crystal	symmetry	system	theory	remark	result	experiment
CrTi6C4Zr	P-6m2	-	DFT-PBEsol	-	net spin moment 0.19 μ_B/atom	-
TiVO3	R3c	-	SevenNet-l3i5 (machine-learned potential)	not the ground state	atomic volume 10.8 Å^3/atom	-
hexagonal-diamond Ge	-	+1.2% biaxial strain parallel to (0001)	DFT-PBEsol	-	E(ε) − E(0) 3.186 meV/atom; mean in-plane normal stress in the tension-positive convention 1.821 GPa	-
HfCd2	Fd-3m	keeping the HfZn2 lattice	CHGNet 0.3.0 (machine-learned potential)	-	aggregate compressional wave velocity V_P 5.289 km/s; polycrystalline transverse sound velocity 2.629 km/s; θ_D from elastic constants 344.4 K	-
AlInGa6As8	I-42m	-	PET-OMat-S (machine-learned potential)	-	atomic volume 24.5 Å^3/atom	-
Cd2Zn3S4Se	R3m	-3.6% biaxial strain in the (0001) plane	Stillinger-Weber (force field)	-	atomic volume 21.2 Å^3/atom	-
In2Fe4O9	Pbam	-	PBE+U	-	calculated k-mesh bandgap (can be wider than the actual bandgap, values under 0.1 eV given as 0) 1.31 eV	-
K2OsCl4Br2	Imm2	at 1 GPa	DFT-PBEsol	-	net spin moment 0.22 μ_B/atom	-
Ni3PdGeSi3	Pm	-	PET-OMat-S (machine-learned potential)	-	atomic volume 13.3 Å^3/atom	-
Co	Cmcm	-	DFT-PBE	doubtful: it includes the strain energy of another functional's geometry	total energy with respect to the I4/mmm structure 175.4 meV/atom	-
Sr2SnZrO6	Fm-3m	-	DFT-PBEsol	doubtful	harmonic average of the effective mass of holes over crystal directions 1.206 m_0	-
LiYMn3O8	P3m1	-	DFT-r2SCAN	-	largest local spin magnetic moment μ_spin 2.910 Bohr magnetons	-
Cd3SeTe2	P3m1	-1.2% [0001] uniaxial strain	DFT (LDA)	-	calculated energy gap 0.23 eV	-
AgCrSeTe	R3m	-1.5% biaxial strain parallel to (0001)	DFT (LDA)	-	atomic volume 21.6 Å^3/atom	-
LiCaGaAs2	P3m1	-	SevenNet-l3i5+D3(BJ) (machine-learned potential)	-	ΔE_f -0.80 eV per atom	-
Cd3PAs	Cmme	-	PET-MAD-S 1.6 (machine-learned potential)	-	wavenumber of the lowest-lying optical phonon at the Brillouin zone centre (negative if imaginary) -58.87 cm⁻¹	-
LaYAl2O6	R32	-0.5% biaxial strain in the (0001) plane	DFT-PBE	-	electron effective mass m* 1.28 m_0	-
Ba2ZrTiO6	Fm-3m	+0.8% biaxial strain parallel to (110)	LDA+U+SOC	-	E(ε) − E(0) 1.924 meV/atom; mean in-plane normal stress in the tension-positive convention 2.850 GPa	-
InGaZnO4	R3m	-3% [11-20] uniaxial strain	DFT-PBEsol	-	c-axis lattice parameter 26.01 Å; theoretical density 6.421 g cm⁻³; mean nearest-neighbour (NN) spacing 1.978 Å; shortest Ga–neighbor distance in the first coordination shell 1.895 Å; longest Ga–neighbour distance in the first coordination sphere 1.981 Å; mean strain normal to the load axis 1.039 %	InGaZnO4 (amorphous): density = 5.9 g/cm³ (film, X-ray reflectivity)
WTe2	-	2D sheet, -0.75% equibiaxial in-plane strain	DFT-PBE	-	electron effective mass m* 0.32 m_0	-
Hf3ZrO8	Pmm2	-	DFT-PBEsol	-	longest Hf–neighbour distance in the first coordination sphere 2.064 Å	-
PtPdGe2	Pmc21	-	DFT-PBE	-	theoretical density 11.07 g cm⁻³; mean nearest-neighbour (NN) spacing 2.514 Å; a 3.697 Å; unit cell dimension b 6.248 Å; c-axis lattice parameter 5.801 Å; Pd-site bond length averaged over the 6 nearest neighbours 2.609 Å	-
Pb2ZrSnO6	P4/mmm	at 16 GPa	DFT-r2SCAN	-	relative change in volume ΔV/V_0 -7.553 %	-
CuAlCr4S8	F-43m	-1% [111] uniaxial strain	DFT-PBE	-	a 9.947 Å; theoretical density 3.745 g cm⁻³; mean nearest-neighbour (NN) spacing 2.316 Å; shortest Al–neighbor distance in the first coordination shell 2.284 Å; longest Al–neighbour distance in the first coordination sphere 2.293 Å; mean strain normal to the load axis 0.278 %	unstrained CuAlCr4S8 (F-43m): a = 9.941 Å (300 K, synchrotron powder XRD)
Ti2Fe4SnC	P4/mmm	-3.6% biaxial (100) strain at constant perpendicular cell length	DFT-PBE	doubtful: it includes the strain energy of another functional's geometry	E(ε) − E(0) 142.5 meV/atom	-
MnFeCo3Ni3	R-3m	+1.5% biaxial strain parallel to (0001)	DFT-PBE	-	calculated energy gap 0.00 eV	-
KCoGaF6	Imma	-	DFT-r2SCAN	-	net spin moment 0.00 μ_B/atom	-
Na2FeO4	Cmcm	-2.4% biaxial strain parallel to (001)	DFT-PBE	-	atomic volume 13.8 Å^3/atom	-
Ag3Cu3Sn2	Pm	-	DFT-r2SCAN	-	shortest Cu–neighbor distance in the first coordination shell 2.583 Å; longest Cu–neighbour distance in the first coordination sphere 3.450 Å	-
ordered Ge0.25Si0.75O2	Cmmm	+1.6% biaxial (001) strain at constant perpendicular cell length	DFT-PBEsol	-	electron effective mass m* 0.40 m_0	-
CsNaSnN2	P-4m2	-	r²SCAN+rVV10	doubtful: the gap is so narrow that the bands may be crossed or inverted	calculated lowest direct bandgap 0.405 eV	-
39R-SiC	R3m	-	CHGNet 0.3.0 (machine-learned potential)	-	atomic volume 10.5 Å^3/atom	SiC (P3m1): volume = 10.33 Å³/atom (diffraction)